Relaxed structures from a DFT study of AlN (P63mc) with Sn on 6.25% of the Al sites (3.0×10²¹ cm⁻³); periodic array of neutral dopants, at the undoped r2SCAN lattice

They can include metastable forms, forms that only their symmetry keeps from distorting, and reference structures, such as a clean host or a free molecule. Many lattices were held, and may come from another functional.

A doped cell (Al15SnN16, net moment 0.9 μB), relaxed in r2SCAN on the undoped crystal's lattice:
{"group": "P3m1", "cell": {"a": 6.214, "c": 9.958}, "sites": [["Al", "1b", "1/3", "2/3", 0.249], ["Al", "1b", "1/3", "2/3", 0.751], ["Al", "1c", "2/3", "1/3", 0.5054], ["Al", "3d", 0.1659, 0.3319, 0.0006], ["Al", "3d", 0.168, 0.336, 0.4977], ["Al", "3d", 0.3265, 0.1633, 0.7404], ["Al", "3d", 0.3305, 0.1652, 0.2577], ["N", "1b", "1/3", "2/3", 0.0574], ["N", "1b", "1/3", "2/3", 0.5614], ["N", "1c", "2/3", "1/3", 0.3114], ["N", "1c", "2/3", "1/3", 0.7657], ["N", "3d", 0.1654, 0.3308, 0.8088], ["N", "3d", 0.169, 0.3381, 0.3106], ["N", "3d", 0.3086, 0.1543, 0.07], ["N", "3d", 0.3264, 0.1632, 0.5523], ["Sn", "1c", "2/3", "1/3", 0.9912]]}
